DFT results

[r²SCAN] MgZr4O9 in C2/m: bulk modulus B_0 = 171 GPa
[r²SCAN] Ag₈Pt in I4/mmm: bulk modulus B_0 = 117 GPa
[r²SCAN+U] BiFeO₅Zn in P2₁/c: bulk modulus B_0 = 106 GPa
[r²SCAN] Gd₂O₇Ti₂ in Cmc2₁: bulk modulus B_0 = 152 GPa; vs experimental value: Gd2O7Ti2 (Fd-3m): bulk modulus 176 GPa (high-pressure X-ray diffraction)
[r²SCAN] Ge₆Ho₂Ni in Amm2: bulk modulus B_0 = 93 GPa
[r²SCAN] Au₂La₈Ni in C2/m: bulk modulus B_0 = 37 GPa
[r²SCAN] Ag₂PdY₃ in P4/mmm: bulk modulus B_0 = 79 GPa
[r²SCAN] Ni₄P₂Zr in P4₂/mnm: bulk modulus B_0 = 212 GPa
[r²SCAN+rVV10] Ba₈IrPt₃ in R-3m: bulk modulus B_0 = 15 GPa
[r²SCAN+rVV10] CdCsSe₃Y in Cmcm: bulk modulus B_0 = 27 GPa
[r²SCAN+rVV10] MnSb₂Se₄ in C2/m: bulk modulus B_0 = 29 GPa
[r²SCAN] CoGa₆Rh₅ in Immm: bulk modulus B_0 = 199 GPa